Ru<sub>2</sub>NiGeSi<sub>2</sub> (space group P4/mmm); SevenNet-l3i5 (machine-learned potential); volume: 12.8 Å^3/atom
In<sub>6</sub>NP<sub>3</sub>As<sub>2</sub> (space group Pm); MACE-MPA-0+D3(BJ) (machine-learned potential); volume: 24.5 Å^3/atom
UO<sub>2</sub>Br (space group Cmcm), +2.4% axial strain in the [100] direction; optB86b-vdW+U; volume: 21.7 Å^3/atom; vs measured: unstrained UO2Br (Cmcm): volume 20.63 Å³/atom (diffraction)
Pb<sub>3</sub>Zn<sub>2</sub>STe<sub>4</sub> (space group R3m), P = 6 GPa; DFT-PBEsol; volume: 24.9 Å^3/atom
YSc<sub>2</sub>SnC (space group P4/mmm); MACE-MPA-0 (machine-learned potential); volume: 20.2 Å^3/atom
tungsten trioxide (WO<sub>3</sub>) (space group P-42<sub>1</sub>m), -2.4% axial strain in the [001] direction; DFT-HSE06; volume: 13.8 Å^3/atom; vs measured: unstrained WO3 (P21/c): volume 13.22 Å³/atom (diffraction)
V<sub>5</sub>RhIn<sub>2</sub> (space group P-4m2); DFT (LDA); volume: 14.3 Å^3/atom
gallium vanadate (GaVO<sub>4</sub>) (space group C2/m); CHGNet 0.3.0+D3(BJ) (machine-learned potential); volume: 11.6 Å^3/atom
Cu3InS6 (space group Cmmm); DFT-PBEsol; volume: 17.8 Å^3/atom
tantalum nitride (TaN) (space group P6<sub>3</sub>/mmc), P = 1.5 GPa; DFT-r2SCAN; volume: 10.8 Å^3/atom; vs measured: TaN (P63/mmc) at ambient pressure: volume 9.89 Å³/atom (diffraction)
CaLaIrZn (space group Amm2), -2.25% axial strain in the [001] direction; DFT-HSE06; volume: 24.7 Å^3/atom
Li<sub>2</sub>MoSe<sub>4</sub> (space group Fd-3m); DFT-HSE06; volume: 23.3 Å^3/atom
double perovskite UMgBa<sub>2</sub>O<sub>6</sub>, (111) biaxial strain, ε = +2%; r2SCAN+SOC; volume: 15.1 Å^3/atom
Ti<sub>3</sub>TaMn<sub>4</sub> (space group Fmmm); DFT-r2SCAN; volume: 13.3 Å^3/atom
MnMoP2 (space group P63/mmc); DFT-PBEsol; volume: 13.1 Å^3/atom
Ti<sub>2</sub>CrIr<sub>2</sub>CuGa<sub>2</sub> (space group P-4m2), P-4m2-ordered, unlike-pair fraction 100%; DFT-PBEsol; volume: 13.6 Å^3/atom
SrCoSn<sub>2</sub>Ge (space group I4mm); PET-OMat-S (machine-learned potential); volume: 23.0 Å^3/atom
CoSnF<sub>6</sub> (space group I4/m), ferromagnetic order; DFT-PBEsol; volume: 14.9 Å^3/atom; vs measured: CoSnF6 (R-3): volume 13.65 Å³/atom (diffraction)
Sc<sub>2</sub>Ge<sub>2</sub>O<sub>5</sub> (space group P-3m1); rev-vdW-DF2; volume: 13.1 Å^3/atom
barium orthovanadate (Ba<sub>3</sub>V<sub>2</sub>O<sub>8</sub>) (space group R-3m); MACE-MPA-0 (machine-learned potential); volume: 16.7 Å^3/atom; vs measured: volume 15.88 Å³/atom (diffraction)
Ir2RhCo4Ni (space group P4/mmm); MACE-MPA-0 (machine-learned potential); volume: 12.4 Å^3/atom
Mg<sub>2</sub>Pt<sub>4</sub>B (space group Cmmm), P = 12 GPa; DFT-HSE06; volume: 14.0 Å^3/atom
SrCrO<sub>2</sub> (space group P4/mmm), (100) in-plane biaxial strain of +2%; DFT-r2SCAN; volume: 14.1 Å^3/atom
VRu<sub>2</sub>Ga (space group P4<sub>2</sub>/mmc); MS0; volume: 13.3 Å^3/atom
Co6HfGe4 (space group P-6m2); DFT-PBEsol; volume: 12.5 Å^3/atom
silver aluminum telluride (AgAlTe<sub>2</sub>) (space group I-42d); DFT (LDA); volume: 29.1 Å^3/atom; vs measured: volume 29.31 Å³/atom (diffraction)
SrCaTi2O6 (space group P4/mmm); DFT-r2SCAN; volume: 11.7 Å^3/atom
ordered HgS<sub>0.25</sub>Se<sub>0.75</sub> (space group Amm2); DFT-r2SCAN; volume: 28.8 Å^3/atom
CoRh (space group Pnma); r2SCAN+rVV10; volume: 12.5 Å^3/atom
La2Co4SiGeN2 (space group Amm2), no spin; DFT-r2SCAN; volume: 14.1 Å^3/atom
TlMgSbBr6 (space group P312); SevenNet-0 (machine-learned potential); volume: 36.6 Å^3/atom
La<sub>3</sub>Cu<sub>3</sub>Bi<sub>4</sub> (space group I-43d), +1% axial strain in the [110] direction; DFT-PBEsol; volume: 24.8 Å^3/atom